First-principles data

formula  method  calculated band gap [eV]  measured
face-centered cubic Pt  LDA  0.0  band gap = 0 eV (a metal, no gap)